Compound; Space group; Case; measured; Theory; Remark; Result
BiSr2CsO5; Immm, no. 71; on the lattice of RbSr2BiO5; -; WC; -; computed E_gap 1.4 eV
CsRbPdSe2; C2/m; C2/m order with 36% unlike pairs; -; PET-OMat-S (machine-learned potential); -; total energy minus that of the C2/m configuration in which 71% of pairs are unlike -3.063 meV per atom
C4H11NO2; P2_1/c, no. 14; at 4.5 GPa; -; rVV10; doubtful: two programs disagree under rVV10; electron effective mass m* 1.20 m_e
Fe6CoW; Fmmm, no. 69; -; -; OFR2; doubtful: it includes the strain energy of another functional's geometry; formation energy from the elements 0.2 eV per atom
MnTi7B8; Cm, no. 8; -; -; DFT-PBEsol; -; V/N 10 Å³/atom
CsBrF2; P6_3/mmc, no. 194; -; -; BLYP; -; "elastic tensor component C13 11.40 GPa; elastic tensor component C33 21.93 GPa; elastic tensor component C44 1.08 GPa; isotropic Poisson ratio (VRH) 0.416; longitudinal wave speed cL in a polycrystal 2.314 km s⁻¹; speed of sound (shear waves, polycrystal) 0.877 km s⁻¹"
Ge3Si4C3; Cm; +1% biaxial strain in the (100) plane; -; DFT-r2SCAN; -; "near-Fermi-level density of states (DOS, window half-width ≈ 0.2 eV) 0.082 states/eV per atom; strain energy per atom 1.927 meV per atom; average in-plane stress (σxx + σyy)/2 (tensile > 0) 2.155 GPa"
AlSc2Sb; Cmcm, no. 63; on the lattice of Sc2SnSb; -; DFT-r2SCAN; -; bulk modulus B 56 GPa
Co8Nb3Ti; P3m1, no. 156; -; -; DFT-PBEsol; -; formation energy from the elements -0.2 eV per atom
Hf2PbSrO6; Imm2, no. 44; +0.75% biaxial strain in the (100) plane; -; DFT-r2SCAN; -; "strong-absorption onset (α = 10 μm⁻¹) 4.423 eV; R at 589 nm 15.20 %; index of refraction n for 589 nm light 2.278; Im(ñ) at 589 nm 0.000; index of refraction n for 193 nm light 2.571; Im(ñ) at 193 nm 1.381"
C2H5O3Re; P2_1/c, no. 14; -; volume 11.16 Å³/atom (150 K, diffraction); rVV10; -; V/N 11 Å³/atom
B2Al4N3As3; Cm, no. 8; -; -; DFT-r2SCAN; -; formation energy from the elements -0.4 eV per atom